Calculations on the (110) face of Cr$_{3}$Pd$_{7}$ (space group C2/m) (film 14.9 angstroms in thickness) with r²SCAN (remark: not the ground state) yield an average nearest-neighbor distance of 2.639 Å, a slab thickness between the outermost nuclei of 14.18 Å and a shortest interatomic distance d$_{min}$ of 2.553 Å. With HSE06, we obtain for CuO$_{3}$Y (space group Pnma) a formation energy per atom of -2.1 eV per atom. With PBEsol, we obtain for Li substituting for Zn in NbPd5Zn (space group P4/mmm) (1 in 4) a substitutional energy of 0.8 eV. Calculations on the (110) face of Al$_{3}$LaSc$_{2}$ (space group P4/mmm) (film 12.2 angstroms in thickness) with HSE06 yield a theoretical electronic band gap of 0.0 eV. With r²SCAN, we obtain for substitutional lithium on the magnesium site ($\mathrm{Li_{Mg}}$) in Ge$_{3}$Ir$_{4}$MgSr$_{2}$ (space group P$\bar{4}$m2) (on 1 of 4 sublattice sites) a substitutional energy of 0.3 eV. Calculations on the (100) face of Rh$_{2}$Ti (space group Pnma) (film 10.5 angstroms in thickness) with r2SCAN+SOC yield a WF of 4.2 eV. With PBEsol, we obtain for the (100) surface of NdOBr (space group P4/nmm) (4.0 Å film) a surface formation energy of 0.4 J/m². Calculations on substitutional hydrogen on the oxygen site ($\mathrm{H_{O}}$) in delafossite AgO$_{2}$Sc (on 1 of 26 sublattice sites) with r²SCAN yield a theoretical widest gap in the density of states around E$_{F}$ of 2.542 eV and a theoretical electronic gap between occupied and empty levels of 0.000 eV. As measured, undoped AgO2Sc (R-3m) has an optical gap of 3.8 eV (powder, diffuse reflectance). Calculations on a neutral vacancy on the indium sublattice ($\mathrm{V_{In}}$) in InN$_{2}$SbTi$_{4}$ (space group P$\bar{6}$m2) (relative to the pure elements, supercell of 32 atoms) with PBEsol yield an E$_{form}$ of 2.2 eV. With HSE12, we obtain for the (110) face of CCuHf$_{3}$ (space group Cmcm) (film 9.5 angstroms in thickness) a WF of 3.2 eV. Calculations on La4PSbAs2 (space group Cmmm) with r²SCAN yield a crystal density of 5.827 g/cc, an average nearest-neighbor distance of 3.086 Å, an a of 8.858 Å, a lattice parameter b of 12.51 Å, a c-axis length of 4.415 Å and an average distance between As and its 6 nearest neighbours of 3.128 Å. Calculations on the (010) face of MoTa$_{5}$ (space group Cmmm) (film 20.8 angstroms in thickness) with LDA yield a DOS within ~0.2 eV of E$_{F}$ of 1.173 states/eV per atom. With LDA (VWN), we obtain for a 2D sheet of Br$_{3}$Pu (space group Cmcm) (2-layer-thick film) (remark: doubtful) a DOS within ~0.2 eV of E$_{F}$ of 2.817 states/eV per atom and a spin polarization around the Fermi energy of 100 %. With r²SCAN, we obtain for a neutral Nb vacancy in NbAu2Ag (space group Cm) (36-atom cell) an average outward breathing displacement of the defect's nearest neighbours of -0.032 Å and a max. displacement of host atoms of 0.113 Å. With MS0, we obtain for substitutional bromine on the silicon site ($\mathrm{Br_{Si}}$) in Ca$_{3}$OSi (space group Imma) (on 1 of 6 sublattice sites) (remark: doubtful: it includes the strain energy of another functional's geometry) a substitutional energy of 1.2 eV. Calculations on a neutral indium antisite on the phosphorus site ($\mathrm{In_{P}}$) (site 4 of 7) in Ga$_{6}$InP$_{7}$ (space group R3m) (relative to the pure elements, supercell of 42 atoms) with HSE06 (remark: doubtful: it includes the strain energy of another functional's geometry) yield an E$_{form}$ of 3.7 eV. Calculations on a neutral N vacancy (site 6 of 6) in ScAl2N3 (space group P3m1) (48-atom cell, from the pure elements) with r²SCAN yield an E$_{form}$ of 6.1 eV. With r²SCAN, we obtain for S substituting for Cl in Rb2AgCoCl6 (space group Fm-3m) (1 in 24) an avg. dopant–NN distance of 2.035 Å. With r2SCAN+rVV10, we obtain for the (110) face of FePtSc$_{2}$ (space group P4/mmm) (film 4.5 angstroms in thickness) a WF of 3.2 eV. Calculations on As$_{2}$Fr$_{2}$Sb (space group C2/m) with r²SCAN yield a hole effective mass (harmonic mean over directions) of 0.606 mₑ and a mixing enthalpy with respect to Fmmm Fr$_{2}$Sb$_{3}$ and Fmmm Fr$_{2}$As$_{3}$ of 15.94 meV/atom. Calculations on a neutral hafnium antisite on the titanium site ($\mathrm{Hf_{Ti}}$) in C$_{6}$Hf$_{3}$NbTi$_{2}$ (space group C2/m) (relative to the pure elements, supercell of 24 atoms) with PBEsol yield an E$_{form}$ of -0.1 eV. Calculations on a neutral chromium antisite on the nitrogen site ($\mathrm{Cr_{N}}$) in Cr$_{3}$N (space group P312) (supercell size: 24 atoms) with r²SCAN yield an average outward breathing displacement of the defect's nearest neighbours of 0.291 Å and a max. displacement of host atoms of 0.377 Å. With r²SCAN, we obtain for the (10-11) surface of Sc4Ir2Pt (space group R-3m) (7.7 Å film) a DOS within ~0.2 eV of E$_{F}$ of 0.720 states/eV per atom. Calculations on Mn$_{3}$Sn (space group P6$_{3}$/mmc) with LDA yield a DOS within ~0.4 eV of E$_{F}$ of 1.415 states/eV per atom, a spin polarization around the Fermi energy of 46.19 % and a highest spin magnetic moment among all atomic sites of 1.421 Bohr magnetons. As measured, it has an ordered moment of 3 μB (for Mn, by neutron diffraction). With MACE-MPA-0 (machine-learned potential), we obtain for SrPb2Sn3Se9 (space group C2) (remark: doubtful: it relaxed to a cell whose proportions differ from the given one's by over 8%) a modulus of rigidity (Hill average) of 4.03 GPa, an E$_{VRH}$ of 11.28 GPa, a highest phonon frequency at q = 0 for the cell used in the calculation of 179.4 cm^-1, a mixing enthalpy with respect to Amm2 PbSnSe$_{3}$ and Amm2 SrSnSe$_{3}$ of -11.22 meV/atom, a Poisson's ratio (Hill) of 0.401 and a polycrystalline longitudinal sound velocity of 2.163 km s⁻¹. With PBEsol, we obtain for the (001) face of MgTe$_{4}$Y$_{2}$ (space group C2/m) (film 13.1 angstroms in thickness) a surface formation energy of 1.0 J/m². With LDA, we obtain for a 2D sheet of In$_{2}$S$_{3}$ (space group Pbam) (1-layer) an E$_{vac}$ − E$_{VBM}$ of 6.5 eV. Calculations on the (100) face of BeP$_{2}$Sr$_{2}$ (space group Cmc2$_{1}$) (film 7.9 angstroms in thickness) with HSE06 yield an E$_{vac}$ − E$_{VBM}$ of 4.2 eV. With r²SCAN, we obtain for substitutional nickel on the platinum site ($\mathrm{Ni_{Pt}}$) (next to 4 Mo and 8 Pt) in MoPt$_{3}$ (space group Pmmm) (4.17% Ni doping) an a of 2.765 Å, a lattice parameter b of 3.958 Å, a c-axis length of 5.507 Å, a doped-site bond distance d$_{avg}$, averaged over the 12 nearest neighbours of 2.730 Å and a volumetric strain based on volume per atom of -0.777 %. With WC, we obtain for D03 Fe$_{3}$Ge a net spin moment of 1.3 μ_B/atom. Measurements on Fe3Ge (Fm-3m) find a saturation moment per atom of 1.323 μB (saturation magnetisation). With PET-OMat-S (machine-learned potential), we obtain for the (110) surface of CrMn2Ni (space group P4/mmm) (4.1 Å film) a surface formation energy of 2.0 J/m². With PBEsol, we obtain for a (110) slab of AgIn$_{5}$Mg$_{4}$ (thickness ≈ 9 Å, Sn substituted for the outermost In) a DOS within ~0.2 eV of E$_{F}$ of 0.394 states/eV per atom.